Computed values

Pd2Ga [Pnma] was studied in r2SCAN, where its ΔE_f equals -0.65 eV atom⁻¹. Experiment gives it a formation enthalpy of -193.2 kJ/mol (powder, direct synthesis calorimetry).
Tl2Hg3S4 [C2/c] was studied in optB86b-vdW, where its ΔE_f equals -0.24 eV atom⁻¹.